Computed values

Calculations on KLa2NbO6 (space group C2/m) (-2% biaxial strain in the (001) plane) with r2SCAN meta-GGA yield a volume of 15.4 Å³ per atom.
Calculations on Ta$_2$MoSe$_4$Te$_2$ (space group P3m1) (-3.6% axial strain in the [11$\bar{2}$0] direction) with r²SCAN+rVV10 yield a volume of 23.5 Å³ per atom.
Calculations on Mg3ZnO4 (space group C2/m) (-1.5% biaxial strain in the (100) plane) with rigid-ion Morse (force field) yield a volume of 9.2 Å³ per atom.
When LiTaO3 (R3c) is measured, the volume is 10.57 Å³/atom (293 K, diffraction). With MACE-MPA-0 (machine-learned potential), we obtain for LiNbO3-type LiTaO$_3$ a volume of 10.9 Å³ per atom.